DFT results

- CsCl-type AlRu: PBEsol lattice constant a 2.976 Å, density 8.066 g/cm³, mean distance to the nearest neighbour 2.577 Å, shortest distance from Ru to its first shell of neighbours 2.577 Å, longest distance from Ru to its first shell of neighbours 2.577 Å [measured: a = 2.992 Å (diffraction), density = 7.95 g/cm³ (B2)]